Computed values

Crystal  Symmetry  Case  Theory  Remark  Result  lab value
Zr3FeSe6  R-3  -  DFT-r2SCAN  -  magnetic moment per atom 0.3 μB per atom  -
Lu2OIBr  C2/m, monoclinic  -  r2SCAN+D3(BJ)  -  average volume per atom 26 A^3/atom  -
HfPtGe  Pnma, orthorhombic  +1% biaxial strain parallel to (010)  DFT-PBEsol  -  strain-induced change in total energy 3.002 meV per atom; mean biaxial stress (tension positive) 2.833 GPa  -
YLuH2O2S2  Pm, monoclinic  +2.4% biaxial strain parallel to (001)  HSE06+BSE  -  reflectance R at λ = 589 nm 15.71 %; index of refraction at 589 nm 2.313  -
CSe2  Pa-3  -  MS0  -  computed direct gap E_g,dir 2.717 eV  -
Zr3Pt2Si4  C2/m, monoclinic  -  DFT-HSE06  -  electronic DOS in a window of about ±0.2 eV centered on the Fermi energy 0.191 states/eV per atom  -
tetragonal BiOBr  -  -  HSE06+D3  -  mass per unit volume 7.847 g/cm3; mean NN distance 2.599 angstrom; cell parameter a 3.897 angstrom; c-axis length 8.498 angstrom; ⟨d⟩ from the Bi site to its 4 NNs 2.313 angstrom  density = 8.08 g/cm³ (tetragonal, 298 K), a = 3.925 Å (powder)
Ti3Ru  Fm-3m, cubic  -  DFT-PBEsol  -  electronic DOS in a window of about ±0.2 eV centered on the Fermi energy 1.771 states/eV per atom; ⟨v_F⟩ 3.099 10⁵ m/s; highest spin magnetic moment among all atomic sites 0.000 μ_B; spin polarization around the Fermi energy -11.23 %  -
Hf4Se  Pm-3m, cubic  -  r2SCAN+rVV10  -  electronic DOS in a window of about ±0.2 eV centered on the Fermi energy 0.588 states/eV per atom  -
C5H12Cl2N2Pd  P212121  at 1.5 GPa  r2SCAN+rVV10  doubtful  harmonic mean of the directional hole effective masses 4.555 mₑ  -
ordered Ta0.3Nb0.7  C2/m, monoclinic  -  DFT-PBEsol  -  average volume per atom 18 A^3/atom  -
Ti2W3Ni  C2, monoclinic  -  AM05  -  electronic DOS in a window of about ±0.2 eV centered on the Fermi energy 0.931 states/eV per atom  -
Ir3PtCu  R3m, rhombohedral  at 2.5 GPa  v2-sregTM  -  electronic DOS in a window of about ±0.2 eV centered on the Fermi energy 1.098 states/eV per atom  -
C40H42  P-1, triclinic  -  rVV10  -  longest C bond length in the first coordination shell 1.508 angstrom  -
TiSnPtS6  R3, rhombohedral  -1% biaxial strain parallel to (0001)  DFT (LDA)  -  average volume per atom 19 A^3/atom  -
CsInSe  P4/nmm, tetragonal  -  optB88-vdW  -  formation energy per atom -0.9 eV per atom  -
Sr2Zn3GaSn4  P-4m2, tetragonal  -  DFT-PBEsol  doubtful  electronic DOS in a window of about ±0.2 eV centered on the Fermi energy 0.261 states/eV per atom  -
Mg3Hg3Se5Te  P3m1  -  AM05  doubtful: it includes the strain energy of another functional's geometry  formation energy per atom -0.7 eV per atom  -
Yb2Co3NiSi4  C222, orthorhombic  -  DFT-HSE06  doubtful: it includes the strain energy of another functional's geometry  formation energy per atom -0.5 eV per atom  -
A15 Nb3Al  Pm-3n  -1.5% uniaxial strain along [001]  DFT-r2SCAN  -  electronic DOS in a window of about ±0.2 eV centered on the Fermi energy 1.379 states/eV per atom; strain-induced change in total energy 0.353 meV per atom; uniaxial tensile stress (negative in compression) -2.008 GPa  -
V2Pd3  I4/mmm, tetragonal  -  revTPSS  -  electronic DOS in a window of about ±0.2 eV centered on the Fermi energy 1.013 states/eV per atom  -
bcc Ar  Im-3m, cubic  -  HSE06+BSE  -  binding energy of the first direct exciton 2.535 eV; spectral position of the lowest-energy bright exciton 7.631 eV; index of refraction at 589 nm (excitons included) 1.388  Ar (fcc, Fm-3m): exciton binding energy = 2.36 eV (Wannier series Rydberg, fitted for n >= 2); Ar (solid, Fm-3m): refractive index = 1.29 (at 488 nm, 60 K)
Ca2BiNbO6  C2/m  -  DFT-HSE06  -  formation energy per atom -2.5 eV per atom  -
P2O2Se  I4/mmm, tetragonal  -  DFT-PBEsol  -  electronic DOS in a window of about ±0.2 eV centered on the Fermi energy 0.144 states/eV per atom  -